[r2SCAN+D4+SOC] ordered In0.75Ga0.25P (P3m1): calculated band gap = 0.89 eV [experiment: In0.75Ga0.25P (P63mc): band gap 1.6 eV (nanostructure, 10 K, photoluminescence assigned to band-to-band emission)]
[HSE06] ordered KSnP0.5Sb0.5 (P3m1) (remark: without LO-TO splitting): top optical phonon = 278 cm⁻¹
[vdW-DF-cx] V2IrCu (P4/mmm) (remark: doubtful: it includes the strain energy of another functional's geometry): energy of formation = -0.14 eV per atom
[r²SCAN] ordered In0.2Ga0.8P0.4As0.6 (R3m), P = 2 GPa: lowest optical phonon at the zone centre (negative if imaginary) = 42.90 cm⁻¹
[r²SCAN] ordered Mg0.5Zn0.5O (P4/nmm): lattice constant a = 2.999 Å, lattice constant c = 8.475 Å, density = 5.303 g/cm³, mean distance to the nearest neighbour = 2.101 Å, shortest distance from Zn to its first shell of neighbours = 2.120 Å, longest distance from Zn to its first shell of neighbours = 2.145 Å
[HSE12s] VZr2S6 (P-31m) (remark: doubtful: the run may have ended in a false, metastable or unconverged electronic or spin state): net moment = 0.13 μB per atom
[PBEsol] W2CoIrNi2Si6 (Fmm2): energy of formation = -0.27 eV per atom
[LDA] ordered SnPbSTe0.5Se0.5 (Pm): lowest optical phonon at the zone centre (negative if imaginary) = 28.63 cm⁻¹
[r²SCAN] PbGe3 (I-42d), lattice parameters set to SnGe3 values: lowest optical phonon at the zone centre (negative if imaginary) = 41.71 cm⁻¹
[PET-OMAD-S (machine-learned potential)] Ag4BC (P4/mmm): volume = 14.0 Å³ per atom
[PBEsol] CdO (Pm-3m): energy of formation = -0.71 eV per atom [experiment: CdO (fcc, Fm-3m): formation enthalpy -258.2 kJ/mol (298 K)]
[SCAN+rVV10] Rb4OBrI (I4mm) (remark: doubtful): hole mass (harmonic mean over directions) = 1.276 m_e